Simulation summary

ordered AlSe₀.₅S₀.₅, 2D form, on the lattice of Ga2SeS by PBEsol → ionization potential 6.03 eV
Pb₂AlTaO₆ (lead aluminum tantalum oxide) (P4/mmm, #123) by r²SCAN → Debye temperature from elastic wave velocities 498.5 K
kesterite Cu₂ZnSnS₄ by PBE → average volume per atom 20.4 A^3/atom; vs experiment: volume 20.02 Å³/atom (293 K, diffraction)
ScTaO₄ (scandium tantalum oxide) (Pc, #7), at 6 GPa by PBEsol → static dielectric constant κ 20.7